[PET-OMat-S (machine-learned potential)] LaYLiAl [P4mm]: volume = 26.5 Å³ per atom
[TPSSh] TlAlPAs [Pmm2]: calculated smallest direct gap = 0.639 eV
[GFN1-xTB (tight binding)] Ga2Al4P5As [P3m1]: volume = 21.8 Å³ per atom
[HSEsol] Xe [Im-3m]: mean electron effective mass = 0.45 electron masses
[PET-OMat-S (machine-learned potential)] Pb5S2SeTe2 [C2/m]: bulk modulus = 44 GPa
[optB88-vdW] TiNi4Al5 [P4/mmm], +2% (001) biaxial strain, out-of-plane dimension fixed: density of states within about 0.2 eV of the Fermi level = 0.506 states/eV per atom
[WC] ordered GaP0.875Sb0.125 [I-42m], +1.6% (001) biaxial strain, out-of-plane dimension fixed: calculated smallest direct gap = 0.967 eV
[GGA-PBEsol] TeS [P1], at 0.5 GPa: change in volume = -2.014 %
[HSE] chalcopyrite AgGaS2, (100) plane strained biaxially by +0.8%: volume = 21.8 Å³ per atom [experiment: unstrained AgGaS2 (I-42d): volume = 21.15 Å³/atom (diffraction)]
[SevenNet-0+D3(BJ) (machine-learned potential)] defect chalcopyrite CdAl2Se4 [I-4], +0.8% biaxial strain in the (001) plane: energy relative to the unstrained cell = 0.417 meV/atom, mean in-plane stress, positive in tension = 0.328 GPa
[HSE] InGaAsSb [P4/mmm], at 1 GPa: density of states within about 0.2 eV of the Fermi level = 0.441 states/eV per atom, mean Fermi velocity = 9.719 10⁵ m/s
[r²SCAN] ordered In1.25Ga0.25Al0.5NP [Pm]: lattice constant a = 6.483 Å, lattice constant b = 3.728 Å, lattice constant c = 12.36 Å, density = 4.953 g/cm³, mean distance to the nearest neighbour = 2.121 Å, β of the conventional cell = 99.97 °
[DFT-LDA] B2 IrAl [Pm-3m], +0.75% biaxial strain in the (111) plane (remark: doubtful): density of states within about 0.2 eV of the Fermi level = 0.311 states/eV per atom, mean Fermi velocity = 4.164 10⁵ m/s
[GGA-PBEsol] ordered Sc0.4In0.4Ga0.2N [R3m], at 10 GPa: lattice constant a = 3.156 Å, lattice constant c = 37.89 Å, density = 7.001 g/cm³, mean distance to the nearest neighbour = 2.196 Å, shortest distance from Sc to its first shell of neighbours = 2.193 Å, longest distance from Sc to its first shell of neighbours = 2.199 Å
[r2SCAN+D3(BJ)] C6I6 [P21/c], -2.25% biaxial strain in the (001) plane, other dimensions held: calculated band gap = 1.27 eV
[GGA-PBEsol] CsRbCaFeH6 [P3m1]: lowest optical phonon at the zone centre (negative if imaginary) = 53.01 cm⁻¹
[r²SCAN] Cu2CdSnSe3Te [Amm2]: energy relative to the Cm order = 6.248 meV/atom
[MS2] Pb2SnCdTe4 [R3m], R3m-ordered, unlike-pair fraction 30% (remark: doubtful: it includes the strain energy of another functional's geometry): energy relative to the R-3m order = 2.238 meV/atom
[MACE-MPA-0 (machine-learned potential)] MnFeCo3Ni3 [P4mm]: volume = 11.3 Å³ per atom
[r²SCAN] Mg4Rh2PtAu [R-3m], (0001) plane strained biaxially by -1%: volume = 15.1 Å³ per atom
[r²SCAN] ordered Ge0.9Sn0.1 [I-4], (001) plane strained biaxially by -1.6%: volume = 23.4 Å³ per atom
[r²SCAN] Hf4Nb4Mo [I4/mmm], +1.2% uniaxial deformation along [100]: density of states within about 0.2 eV of the Fermi level = 1.391 states/eV per atom, energy relative to the unstrained cell = 1.098 meV/atom, uniaxial stress, positive in tension = 1.746 GPa
[MACE-MPA-0 (machine-learned potential)] TlPtBiO6 [P312]: formation energy = -0.83 eV per atom
[GGA-PBEsol] Li2NiIn [F-43m]: volume = 14.3 Å³ per atom
[GGA-PBEsol] Cr2PtB2 [Immm] (remark: not the ground state; doubtful): lowest optical phonon at the zone centre (negative if imaginary) = 158.4 cm⁻¹
[GGA-PBEsol] ordered Ag2In0.5Ga0.5 [Cmcm], -1.5% (100) biaxial strain, out-of-plane dimension fixed: density of states within about 0.4 eV of the Fermi level = 0.227 states/eV per atom, energy relative to the unstrained cell = 5.856 meV/atom, mean in-plane stress, positive in tension = -3.785 GPa
[AFQMC] NaZnP [P-6m2]: cohesive energy = 2.487 eV/atom
[BEEF-vdW] W3ZrS8 [P-6m2]: density of states within about 0.4 eV of the Fermi level = 0.145 states/eV per atom
[WC] K2SF2Cl4 [I4/mmm]: calculated smallest direct gap = 2.347 eV
[r²SCAN] HfSnO4 [P4/nmm]: density = 9.276 g/cm³, mean distance to the nearest neighbour = 2.188 Å, lattice constant a = 3.576 Å, lattice constant c = 10.11 Å, mean distance from the Sn site to its 8 nearest neighbours = 2.194 Å
[CHGNet 0.3.0 (machine-learned potential)] HfNi2Al5 [I4/mmm]: volume = 14.5 Å³ per atom
[DFT-LDA] Pt3Co2 [Cmmm]: density of states within about 0.2 eV of the Fermi level = 1.080 states/eV per atom, spin polarisation near the Fermi level = -58.42 %, largest spin moment on one atom = 1.876 μB